Calculated properties

compound, symmetry, case, method, calculated bandgap energy [eV], lab value
15R-silicon carbide, -, under uniaxial strain of +1.6% in the [1-100] direction, GFN1-xTB (tight binding), 2.25, "unstrained SiC (15R, R3m): band gap 3.02 eV (0 K)"
CsCl-type lanthanum bismuthide, -, -, HSE06, 0.00, "LaBi (NaCl type, Fm-3m): band gap 0 eV (a metal, no gap)"
monoclinic Hf2 S2 Se4 Ta1, "Cm, monoclinic", -, r²SCAN+D3(BJ), 0.00, -
Sr4WSnO8, P4/mmm, "+4.5% uniaxial strain along [100], other dimensions held", LDA, 0.00, -
monoclinic H2 O3 V1, "C2/c, monoclinic", (001)-layered antiferromagnetic order, HSE06+D3(BJ), 3.26, -
tetragonal Cu1 Ni1 Ti4, "P4/mmm, tetragonal", under an applied pressure of 8 GPa, HSE06, 0.00, -
In5AlP6, Pm, "+2.25% biaxial strain in the (010) plane, other dimensions held", TASK, 1.77, -
GeSbTe3, R3m, +3% biaxial strain in the (0001) plane, LDA, 0.00, -
orthorhombic Br2 I2 Ti1, "Cmmm, orthorhombic", strained +5.4% in shear between [001] and [100], rev-vdW-DF2, 0.20, -
tetragonal Ag2 Hf5 Ta1, "P-4m2, tetragonal", -, mBEEF, 0.00, -
triclinic Se1 Te1 Zr1, "P-1, triclinic", in the unit cell of ReSeTe, rev-vdW-DF2, 0.00, -
cubic At1 Ba2 Na1 O6, "Fm-3m, cubic", under uniaxial strain of -1.2% in the [001] direction, DSH, 4.47, -
Sc6In2ON, P4/mmm, -, HSE06, 0.00, -
cubic Co1 H6 Rb3, "Fm-3m, cubic", (111)-plane biaxial strain: +1.2%, B1WC, 3.85, -
trigonal Nb2 S4 Se2 W1, "P3m1, trigonal", -, LAK, 0.00, -
scheelite-type CaMoO4, I41/a, at 6 GPa, r2SCAN, 3.74, "CaMoO4 (tetragonal scheelite, I41/a) at ambient pressure: band gap 4.5 eV (single crystal, optical absorption)"